Computed values

tetragonal Pd₂LaGeSi (I4mm), lattice fixed to that of LaCu₂GeSi / DFT-PBEsol / theoretical bandgap 0.00 eV
LiBeAs (P63/mmc) / DFT-PBEsol / theoretical bandgap 0.00 eV
Cs2MgC2O6 (R-3m) / DD-RSH-CAM / theoretical bandgap 8.25 eV
triclinic ordered ZrS₀.₅Se₁.₅ (P-1) / r2SCAN+rVV10 / theoretical bandgap 0.68 eV
SiGe (P-6m2) / DFT-HSE06 / theoretical bandgap 0.75 eV; vs measured: Si0.5Ge0.5 (alloy, amorphous): optical gap = 1.43 eV (film, hydrogenated a-Si,Ge:H, about 50 at.% Ge, magnetron sputtered, Tauc plot)
tetragonal ordered In₀.₅Al₀.₅Sb (P-4m2), under biaxial strain of +1.6% in the (001) plane, other dimensions fixed / DFT-r2SCAN / theoretical bandgap 0.71 eV
monoclinic HgZnMgCl₆ (Cm) / r2SCANh / theoretical bandgap 3.86 eV
orthorhombic CuNb₅ (Cmmm) / optPBE-vdW / theoretical bandgap 0.00 eV
ScGeS (P4/nmm), on the lattice of YGeS / DFT-PBEsol / theoretical bandgap 0.00 eV
Sr6SnSiO2 (Fm-3m) / r2SCAN0 / theoretical bandgap 0.91 eV
rhombohedral Al₂In₂PAs₃ (R3m), lattice fixed to that of In₂Al₂PSb₃ / HISS / theoretical bandgap 0.53 eV
rhombohedral Au₂GeSb (R3m) / DFT-PBEsol / theoretical bandgap 0.00 eV
scheelite NbLuO₄ / DFT-HSE06 / theoretical bandgap 5.35 eV
tetragonal CdLi₂GeSe₄ (I-42m) / DFT-PBEsol / theoretical bandgap 1.00 eV; vs measured: CdLi2GeSe4 (Pna21): band gap = 2.5 eV (powder, diffuse reflectance)
tetragonal ordered Mg₀.₂Zn₀.₈Se (I-4) / B3PW91 / theoretical bandgap 2.90 eV
tetragonal SiSe₂ (I-42d), lattice fixed to that of SiS₂ / LC-ωPBE / theoretical bandgap 6.99 eV; vs measured: unstrained SiSe2 (phase not stated): band gap = 2.4 eV
tetragonal Co₂GaSc (I4/mmm) / HISS / theoretical bandgap 0.00 eV
tetragonal AlGa₂InSb₄ (I-4), under uniaxial strain of +3% in the [110] direction, other dimensions fixed / DFT-r2SCAN / theoretical bandgap 0.38 eV
rhombohedral Zn₄Mg₃S₅Se₂ (R3m) / r2SCAN+D4+SOC / theoretical bandgap 2.34 eV
trigonal InLiTe₂ (P-3m1), pressurized to 4 GPa / PBE0+SOC / theoretical bandgap 1.15 eV; vs measured: InLiTe2 (chalcopyrite, I-42d) at ambient pressure: band gap = 1.46 eV
trigonal Al₂Mo₃Nb₃C₄ (P3m1) / DFT-HSE06 / theoretical bandgap 0.00 eV
tetragonal Ru₅TiSi₄ (P4/mmm) / PBEsol+SOC / theoretical bandgap 0.00 eV
cubic Y₃CdC (Pm-3m) / DFT-HSE06 / theoretical bandgap 0.00 eV
orthorhombic Pd₂Rb₃KH₄ (Amm2), -0.8% uniaxial strain parallel to [010] / TASK / theoretical bandgap 2.29 eV
monoclinic AlGaLi₂Se₂S₂ (C2), lattice fixed to that of Li₂InAlSe₂S₂ / r2SCAN0 / theoretical bandgap 3.90 eV
Au2HgSiSSe3 (Cm) / DFT-PBEsol / theoretical bandgap 0.43 eV
tetragonal Ga₄NP₂As (I-42m), under +1.8% shear between [110] and [001] / DFT (LDA) / theoretical bandgap 0.70 eV
Ga3NP2 (P63mc) / HLE17 / theoretical bandgap 0.00 eV
tetragonal ordered Cs₁.₅Rb₀.₅Se (P-4m2), lattice fixed to that of Cs₃RbTe₂ / DFT-HSE06 / theoretical bandgap 2.22 eV
orthorhombic AuCs₂As (Cmcm), -0.75% (001) biaxial strain / DFT-r2SCAN / theoretical bandgap 1.08 eV
L11 PdPt / DFT-HSE06 / theoretical bandgap 0.00 eV
orthorhombic CdCu₂SiTe₂S₂ (Fmm2) / DFT-HSE06 / theoretical bandgap 1.19 eV